Computed values

When Y3ZrAs4 (space group #65) is calculated with PET-OMat-S (machine-learned potential), the K0 is 84 GPa. We ran LDA (VWN) on cubic SrSnO3 (space group #221) (+1.5% biaxial strain in the (111) plane) and found that its harmonic mean of the directional hole effective masses is 0.996 m_0. When SnAu2SbBi2 (space group #8) (at 4 GPa) is calculated with optPBE-vdW (remark: doubtful: the k-mesh, or the interpolation on it, may be too coarse), the average DOS within approximately ±0.2 eV of the Fermi level is 0.343 states/eV per atom. When Sr3Mg2Li2As4 (space group #164) is calculated with DFT (r2SCAN), the average electron effective mass is 0.41 m_0. We ran HSEsol on HfVSe3Te (space group #6) (spins ferromagnetic) and found that its magnetization M is 0.24 μ_B/atom. When PtPdSi2 (space group #11) (+1.2% biaxial strain in the (010) plane) is calculated with DFT (r2SCAN), the average DOS within approximately ±0.2 eV of the Fermi level is 0.243 states/eV per atom, the ΔE vs. the undeformed cell is 3.013 meV per atom and the mean biaxial stress (tension positive) is 2.572 GPa. When URuGa5 (space group P4/mmm) is calculated with HSEsol (remark: not the ground state), the theoretical VBM–CBM gap is 0.00 eV. We ran DSH on columbite-type SnO2 (-4.5% biaxial strain in the (100) plane, other dimensions held) and found that its theoretical min. direct gap is 5.136 eV and its optical transition energy (median) is 13.45 eV. When SnO2 (Pbcn) is measured, the band gap is 3.74 eV (film, optical transmission). When C4H3Cl2NS (space group P21/c) (at 6 GPa) is calculated with RS-DDH, the theoretical VBM–CBM gap is 4.69 eV. When PdCu8 (space group I4/mmm) (+2.4% uniaxial strain along [001]) is calculated with DFT-PBEsol, the average volume per atom is 11.8 Å^3/atom. When Mg2TeCl2 (space group #164) is calculated with HSE06+D3(BJ), the average electron effective mass is 0.38 m_0. We ran DFT-PBEsol on TaWSi3C5 (space group P3m1) and found that its ΔHf is 0.05 eV/atom. We ran DD-r2SCANH on C6H8N2 (space group #14) and found that its theoretical min. direct gap is 6.340 eV. We ran r2SCAN+SOC on Mg4La4Al3CdIn4 (space group #215) and found that its average DOS within approximately ±0.4 eV of the Fermi level is 0.472 states/eV per atom. We ran DFT (r2SCAN) on Hg4SSe3 (space group C2/m) and found that its average volume per atom is 23.1 Å^3/atom. When SnSb2O6 (space group #162) is calculated with MACE-MPA-0 (machine-learned potential), the ΔHf is -1.57 eV/atom. We ran DFT (r2SCAN) on Mn3FeSn2F12 (space group #5) and found that its average volume per atom is 14.9 Å^3/atom. When Hf3Co3Cu4 (space group P3m1) is calculated with DFT (r2SCAN), the magnetization M is 0.57 μ_B/atom. We ran DFT (r2SCAN) on VRhCoIr (space group #47) and found that its average volume per atom is 12.7 Å^3/atom. We ran DFT-PBEsol on Y3PdNiCuIn3 (space group #174) (remark: without LO-TO splitting) and found that its highest phonon wavenumber at q = 0 (without LO–TO splitting) is 197 cm-1. We ran DFT (r2SCAN) on GdSbO4 (space group #88) (remark: doubtful: the cell is unstable against strain in DFT) and found that its K0 is 139 GPa. When MoO3 (space group #63) (+1% uniaxial strain along [010]) is calculated with rev-vdW-DF2, the ΔE vs. the undeformed cell is -0.078 meV per atom and the applied uniaxial stress (σ > 0 for tension) is 0.237 GPa. We ran DFT-PBEsol on NbPt3 (space group #59) (-1% biaxial strain in the (100) plane) and found that its average DOS within approximately ±0.2 eV of the Fermi level is 0.602 states/eV per atom, its ΔE vs. the undeformed cell is 5.199 meV per atom and its mean biaxial stress (tension positive) is -5.345 GPa. We ran DFT-PBEsol on Cs2N3Cl (space group P4/mbm) (remark: doubtful) and found that its harmonic mean of the directional hole effective masses is 2.640 m_0.